Lattice constant a, by material and method

Ti2AlC MAX phase (P63/mmc)
- expt.: 3.04 Å (powder, XRD)
- expt.: 3.058 Å (polycrystal)
- expt.: 3.06 Å (H phase, Cr2AlC type)
- expt.: 3.056 Å
- calculated, r2SCANh: 3.048 Å
- calculated, GGA-PBEsol: 3.038 Å
- calculated, LDA: 3.015 Å
- calculated, r²SCAN: 3.055 Å
- calculated, GGA-PBE: 3.066 Å

Ag3BO3 (R-3c)
- expt.: 9.878 Å (diffraction)
- calculated, GGA-PBE: 9.825 Å

La2Fe2O3S2 (I4/mmm)
- expt.: 4.04 Å (powder, 295 K, combined X-ray and neutron Rietveld refinement)
- expt.: 4.045 Å (tetragonal layered oxychalcogenide, 290 K, neutron powder diffraction)
- calculated, r²SCAN: 4.026 Å
- calculated, GGA-PBEsol: 3.941 Å

ZrAl3-type Pd3Tl (I4/mmm)
- expt.: 4.117 Å (D023)
- expt.: 4.107 Å (X-ray and neutron powder diffraction)
- calculated, GGA-PBEsol: 4.101 Å
- calculated, r²SCAN: 4.14 Å

kagome Fe3Sn2 (R-3m)
- expt.: 5.344 Å (rhombohedral)
- expt.: 5.34 Å
- calculated, GGA-PBE: 5.327 Å
- calculated, HSE06: 5.4 Å
- calculated, GGA-PBEsol: 5.246 Å
- calculated, PBE0: 5.388 Å
- calculated, r²SCAN: 5.333 Å

CaGaSiH (P3m1)
- expt.: 4.091 Å (diffraction)
- calculated, GGA-PBEsol: 4.054 Å
- calculated, GGA-PBE: 4.115 Å

UPTe (I4/mmm)
- expt.: 4.1 Å (diffraction)
- calculated, GGA-PBEsol: 4.014 Å

TmNi4Au (F-43m)
- expt.: 6.982 Å (MgSnCu4 type, X-ray diffraction)
- expt.: 6.967 Å (MgSnCu4 type, X-ray powder diffraction)
- calculated, GGA-PBEsol: 6.843 Å

CsNdTe2 (R-3m)
- expt.: 4.614 Å (diffraction)
- calculated, GGA-PBEsol: 4.594 Å

CaCu3Ir4O12 (Im-3)
- expt.: 7.474 Å
- calculated, r²SCAN: 7.445 Å

MgPt7 (Fm-3m)
- expt.: 7.824 Å (cubic)
- calculated, r²SCAN: 7.866 Å

NbS (P-6m2)
- expt.: 3.32 Å (WC type, S-poor, in equilibrium with Nb, X-ray powder diffraction)
- expt.: 3.35 Å (diffraction)
- calculated, GGA-PBEsol: 3.265 Å
- calculated, r²SCAN: 3.298 Å

Bi2Se3 (R-3m)
- expt.: 4.14 Å (rhombohedral, 300 K, hexagonal setting, powder XRD)
- expt.: 4.156 Å (powder X-ray diffraction)
- expt.: 4.15 Å (X-ray diffraction)
- expt.: 4.138 Å
- calculated, r²SCAN: 4.143 Å

CdZnC4N4S4 (I-4)
- expt.: 11.135 Å (X-ray diffraction)
- calculated, GGA-PBEsol: 11.03 Å

double perovskite Sr2CuWO6
- expt.: 5.429 Å (powder XRD)
- expt.: 5.417 Å (diffraction)
- expt.: 5.428 Å (powder XRD)
- calculated, r²SCAN: 5.388 Å
- calculated, GGA-PBE: 5.446 Å
- calculated, LDA: 5.308 Å

SrCu2Ga (R-3m)
- expt.: 4.271 Å (diffraction)
- calculated, r²SCAN: 4.244 Å
- calculated, GGA-PBEsol: 4.234 Å